DFT results

Crystal  Symmetry  Case  Theory  Remark  Result  experimental value
SnSi3Ge4  P-43m  -  DFT-PBE  -  bulk elastic modulus 64 GPa  -
IrCoGeSi  P2<sub>1</sub>  -  DFT-PBE  -  minimum interatomic distance 2.376 Å  -
intermetallic SrPb  Cmcm  (0 1 0) face, 6.2 Å thick film  DFT (r2SCAN)  -  calculated band gap 0.0 eV  -
monoclinic Cr<sub>3</sub>Se<sub>4</sub>  C2/m  (0 0 1) face, 11.4 Å thick film  MACE-MPA-0 (machine-learned potential)  -  surface energy γ 1.0 J/m2  -
LaTi2BiO6  R32  -  DFT-PBEsol  -  DOS near E<sub>F</sub> (about ±0.4 eV) 0.450 states/eV per atom  -
InAlPSb  P3m1  (11-20) face, 8.5 Å thick film  hybrid DFT (HSE06)  -  valence band maximum below the vacuum level 5.5 eV  -
yttrium niobate  P2<sub>1</sub>  (1 0 0) face, 15.6 Å thick film  MACE-MPA-0 (machine-learned potential)  -  surface energy γ 0.8 J/m2  -
tetragonal lanthanum dicarbide  I4/mmm  -  DFT-PBE  -  DOS near E<sub>F</sub> (about ±0.2 eV) 0.347 states/eV per atom; avg. Fermi velocity v<sub>F</sub> 7.050 10⁵ m/s  -
Sc3AlN4  P21/m  (010) surface, 6.2 Å film  DFT-PBEsol  -  electron affinity 2.6 eV  -
silver diphosphide  P2<sub>1</sub>/c  (0 0 1) face, 14.2 Å thick film  DFT-PBEsol  -  surface energy γ 1.1 J/m2  -
intermetallic Fe<sub>2</sub>CoNi  Imm2  (1 0 0) face, 7.4 Å thick film  PET-OMat-S (machine-learned potential)  -  surface energy γ 2.3 J/m2  -
ordered In<sub>0.25</sub>Al<sub>0.75</sub>N  Cm  neutral V<sub>N</sub> (site 1 of 4), 32-site supercell, all Δμ = 0 relative to the elemental phases  PET-OMat-S (machine-learned potential)  -  ΔE<sub>f</sub> 2.0 eV  -
intermetallic Ag<sub>5</sub>AuIn<sub>2</sub>  C222  -  DFT-PBE  doubtful: it includes the strain energy of another functional's geometry  energy of mixing ΔE<sub>mix</sub> (reference states: Au<sub>3</sub>In and Ag<sub>3</sub>In, both in space group I4/mmm) -21.46 meV/atom  -
Sc4AlN5  I4/mmm  (110) surface, 6.6 Å film  DFT-PBEsol  -  valence band maximum below the vacuum level 3.6 eV  -
Zn<sub>2</sub>PI  P3m1  (11-20) face, 4.0 Å thick film  DFT-PBEsol  -  average nearest-neighbor distance ⟨d<sub>NN</sub>⟩ 2.340 Å; film thickness (nucleus to nucleus) 2.744 Å; minimum interatomic distance 2.244 Å  -
B2 nickel monoaluminide  Pm-3m  (1 1 0) face, 10.1 Å thick film  DFT-PBE  -  workfunction 4.6 eV  work function = 4.8 eV (single crystal, (110) face)